Calculated properties

Within DFT-PBE, Zn<sub>2</sub>SeTe in P2 is found to have a harmonic average of the effective mass of holes over crystal directions of 0.126 m_0. Within MACE-MPA-0+D3(BJ) (machine-learned potential), HfSi<sub>2</sub>O<sub>6</sub> in C222 (uniaxially strained by -1% along [010]) is found to have a mean atomic volume of 17 Å3/atom. Within vdW-DF-C09, Cd<sub>5</sub>STe<sub>4</sub> in I4/mmm is found to have a formation energy from the elements of -0.3 eV/atom. An atomically thin sheet of MgSn<sub>3</sub>O<sub>4</sub> (+1.5% equibiaxial in-plane strain) was studied in hybrid DFT (HSE06), where its theoretical direct band gap equals 3.563 eV. Within DFT-PBE, Ge<sub>3</sub>Si<sub>2</sub>C in P3m1 is found to have a formation energy from the elements of 0.4 eV/atom. Ni<sub>9</sub>PtFe<sub>2</sub> in P4/mmm was studied in EAM (force field), where its wavenumber of the lowest-lying optical phonon at the Brillouin zone centre (negative if imaginary) equals 91.70 cm^-1. Ga<sub>2</sub>In<sub>3</sub>PAs<sub>4</sub> in R3m was studied in TPSS (remark: doubtful: it includes the strain energy of another functional's geometry), where its formation energy from the elements equals -0.2 eV/atom. Within DFT (LDA), tin(IV) fluoride (SnF<sub>4</sub>) in I4/mmm (-1.6% (001) biaxial strain) is found to have a theoretical E<sub>g</sub> of 3.5 eV. Within DFT-PBEsol, KTlBr2 in P-3m1 is found to have a length of lattice vector a of 4.521 Å, a lattice constant c of 7.939 Å, a theoretical density of 4.765 g/cm³ and a mean nearest-neighbour distance of 3.271 Å. ScGe<sub>2</sub>SbTe<sub>5</sub> in P3m1 (-1.6% (0001) biaxial strain) was studied in rVV10, where its harmonic average of the effective mass of holes over crystal directions equals 0.158 m_0, its strain-induced change in total energy equals 3.907 meV per atom and its avg. in-plane stress (+ = tension) equals -1.308 GPa. AlTa in P4/mmm was studied in DFT-PBE, where its mean atomic volume equals 17 Å3/atom. Within DFT-PBE, ZrAl<sub>2</sub>BaS<sub>6</sub> in I-42m is found to have a mean atomic volume of 20 Å3/atom. CuAu-ordered AlGaN<sub>2</sub> was studied in DFT (LDA) (remark: without LO-TO splitting), where its maximum zone-center phonon frequency (no LO-TO splitting) equals 706 cm^-1. GaCo<sub>4</sub>Mn<sub>2</sub>Si in R-3m was studied in DFT-PBE, where its density of states within about 0.2 eV of the Fermi energy equals 0.372 states/eV per atom, its spin polarization near E<sub>F</sub> equals 95.18 % and its maximum site-projected spin moment equals 2.776 Bohr magnetons. In2GaScN4 in P3m1 was studied in MACE-MPA-0 (machine-learned potential), where its formation energy from the elements equals -0.5 eV/atom. Within DFT-PBEsol, berlinite (AlPO4) in P3121 (+1.5% uniaxial strain along [11-20]) is found to have a strain-induced change in total energy of 0.284 meV per atom and a stress along the uniaxial loading direction (positive for tension) of 0.801 GPa. Ni<sub>6</sub>IrNd<sub>4</sub>Si<sub>6</sub> in Im-3m was studied in DFT-PBE, where its mean atomic volume equals 16 Å3/atom. Sn<sub>2</sub>FeMn<sub>5</sub> in Amm2 (-1.2% (010) biaxial strain) was studied in DFT-PBE, where its mean atomic volume equals 14 Å3/atom. Within DFT (LDA), NbHfSr<sub>2</sub>O<sub>6</sub> in P4/mmm is found to have a density of states within about 0.2 eV of the Fermi energy of 0.214 states/eV per atom. ZnCd<sub>2</sub>MgS<sub>4</sub> in Pm (+2.4% (001) biaxial strain, out-of-plane dimension fixed) was studied in DFT (LDA), where its harmonic average of the effective mass of holes over crystal directions equals 0.419 m_0, its strain-induced change in total energy equals 12.35 meV per atom and its avg. in-plane stress (+ = tension) equals 3.566 GPa. ZnCdO<sub>2</sub> in P4/mmm was studied in MACE-MPA-0 (machine-learned potential), where its mean atomic volume equals 12 Å3/atom. Ti2AgCu in P4mm was studied in SCAN, where its density of states within about 0.2 eV of the Fermi energy equals 0.553 states/eV per atom and its avg. Fermi velocity v<sub>F</sub> equals 3.833 10⁵ m/s. brownmillerite In<sub>2</sub>Sr<sub>2</sub>O<sub>5</sub> was studied in DFT (r2SCAN) (remark: doubtful), where its harmonic average of the effective mass of holes over crystal directions equals 0.745 m_0. Within DFT (r2SCAN), Al<sub>3</sub>MgB<sub>8</sub> in Pmmm is found to have a compression modulus of 190 GPa. Within MACE-MPA-0 (machine-learned potential), a sheet of TlI (+3% biaxial strain in its plane) is found to have a strain-induced change in total energy of 8.307 meV per atom and a mean in-plane 2D stress (positive = tensile) of 0.644 N/m. Within DFT-PBEsol, MoRuSi in F-43m is found to have a density of states within about 0.2 eV of the Fermi energy of 0.176 states/eV per atom, an avg. Fermi velocity v<sub>F</sub> of 3.641 10⁵ m/s, a Voigt–Reuss–Hill shear modulus of 80.62 GPa, a Young's modulus E in the Hill approximation of 216.5 GPa, an elastic tensor component C<sub>11</sub> of 307.4 GPa and an elastic tensor component C<sub>12</sub> of 190.7 GPa. Within DFT-PBEsol, Co<sub>4</sub>GeSi in Pmc2<sub>1</sub> is found to have a formation energy from the elements of -0.4 eV/atom. Cu<sub>8</sub>NiPt<sub>3</sub> in Pmmm (uniaxial [100] strain of +1.5%, laterally clamped) was studied in r2SCAN+rVV10, where its density of states within about 0.4 eV of the Fermi energy equals 0.555 states/eV per atom. Within revPBE, FeMgPbH<sub>6</sub> in F-43m (at 8 gigapascals) is found to have a theoretical E<sub>g</sub> of 0.6 eV. Within DFT-PBEsol, AlAg<sub>2</sub>BC<sub>2</sub> in P-6m2 is found to have a density of states within about 0.2 eV of the Fermi energy of 0.243 states/eV per atom. Within DFT-PBE, WNb<sub>2</sub>Ge<sub>6</sub> in C222 is found to have a density of states within about 0.2 eV of the Fermi energy of 0.336 states/eV per atom. Within DFT-PBEsol, cadmium oxide (CdO) in F-43m is found to have a compression modulus of 105 GPa. Experiment gives CdO (Fm-3m) a bulk modulus of 150 GPa (powder, high-pressure X-ray diffraction).